Task: estimate the LDA+SOC result for SrRuP (space group P4/nmm) (-0.8% biaxial strain in the (001) plane).
Answer: theoretical band gap 0.00 eV

Task: estimate the HSE result for Ag$_2$CdTiS$_2$Se$_2$ (space group Fmm2, no. 42).
Answer: theoretical band gap 1.46 eV

Task: estimate the PET-MAD-S 1.6 (machine-learned potential) result for SrZn$_3$Si (strontium zinc silicide) (space group I4mm, no. 107).
Answer: lowest optical phonon at the zone centre (negative if imaginary) 96.51 cm⁻¹

Q: What does LDA give for the Mg-Ta-Cu compound MgTaCu$_4$ (space group F$\bar{4}$3m, no. 216) (remark: doubtful: it includes the strain energy of another functional's geometry)?
A: The formation energy is 0.09 eV per atom.

Task: estimate the LDA result for CuAg2Al3O6 (space group C2/m).
Answer: energy of mixing from CuAlO2 and AgAlO2 in the R-3m structure 13.77 meV/atom

Task: estimate the GLLB-SC result for ordered Sn$_{0.5}$Si$_{0.5}$O$_2$ (space group I$\bar{4}$, no. 82) (+3% biaxial strain in the (001) plane).
Answer: theoretical smallest direct gap 6.806 eV

Q: What does SG4 give for the Pt-Au-Zn compound PtAu$_2$Zn$_3$ (space group P4/mmm, no. 123)?
A: The lowest optical phonon at the zone centre (negative if imaginary) is 52.54 cm⁻¹.

Measurements on MgTi2O5 (Cmcm) find a volume of 11.37 Å³/atom (diffraction).
Task: estimate the WC result for magnesium dititanate (MgTi$_2$O$_5$) (space group Pmmn, no. 59).
Answer: volume 12.0 Å³ per atom

Task: estimate the GGA-PBEsol result for W5Mo (space group P-3m1).
Answer: resistivity from phonons at 300 K (in the basal plane) 5.107 μΩ cm, resistivity from phonons at 300 K (along c) 5.181 μΩ cm, electron-phonon coupling constant λ 0.296 and electrons' mean free path at 300 K 16.60 nm

Q: What does r²SCAN give for the Mn-Co-Ir-Sn compound MnCoIrSn (space group Pmmm, no. 47) (remark: doubtful: it relaxed to a cell whose proportions differ from the given one's by over 8%)?
A: The density of states within about 0.2 eV of the Fermi level is 0.375 states/eV per atom, the mean Fermi velocity is 3.868 10⁵ m/s, the spin polarisation near the Fermi level is 29.38 %, the shear modulus (Hill average) is 70.93 GPa, the Young's modulus (Hill average) is 187.0 GPa and the largest spin moment on one atom is 3.771 μB.

Q: What does PBEsol+D3 give for C3BrN (space group P21/m)?
A: The lowest optical phonon at the zone centre (negative if imaginary) is 47.51 cm⁻¹.

Q: What does LDA give for YFe$_2$Ga$_2$C (yttrium iron gallium carbide) (space group P4/mmm, no. 123) (+1.5% biaxial strain in the (001) plane)?
A: The volume is 13.2 Å³ per atom.